First-principles data

According to DFT (PBEsol), monoclinic Sn2Sc2O7 in C2/m, #12 has a computed direct gap Eg,dir of 2.920 eV.
Experiment gives C10H6O6 (C2/c) at ambient pressure a volume of 10.47 Å³/atom (296 K, diffraction). At the BEEF-vdW level, C10H6O6 in C2/c (at 1.5 GPa) shows a volume per atom of 10.0 Å^3/atom.